Calculated properties

compound	space group	measured	functional	result
Zn2GaPN4	Pm	-	HSE06	calculated smallest valence-to-conduction band separation at the same k-point 3.93 eV; calculated band gap with SOC 3.84 eV
TaSbO4	Pna2_1	band gap 3.7 eV (powder, diffuse reflectance)	HSE06	calculated smallest valence-to-conduction band separation at the same k-point 4.21 eV; calculated band gap with SOC 4.16 eV
TlNbO4	P2/c	-	HSE06	calculated smallest valence-to-conduction band separation at the same k-point 3.68 eV
BaFe2Se3	Pm	BaFe2Se3 (Pnma): band gap 0.25 eV (single crystal, 300 K, optical conductivity onset from reflectivity)	HSE06	calculated smallest valence-to-conduction band separation at the same k-point 1.98 eV
ordered MgSn0.5Si0.5P2	I-4	-	HSE06	calculated smallest valence-to-conduction band separation at the same k-point 2.33 eV; calculated band gap with SOC 2.32 eV; theoretical density 2.90 g/cm^3; ΔE vs. competing phases 5 meV atom⁻¹
Y2BiInO7	P-1	-	HSE06	calculated smallest valence-to-conduction band separation at the same k-point 3.12 eV
La2Mo3O12 (lanthanum(III) molybdate)	P-42_1m	La2Mo3O12 (crystalline La2Mo3O12 with isolated MoO4 tetrahedra, C2/c): band gap 3.6 eV (powder, diffuse reflectance)	HSE06	calculated smallest valence-to-conduction band separation at the same k-point 5.21 eV
Lu3As5O12	P1	-	HSE06	calculated smallest valence-to-conduction band separation at the same k-point 5.03 eV; calculated band gap with SOC 5.00 eV; theoretical density 6.34 g/cm^3; ΔE vs. competing phases 27 meV atom⁻¹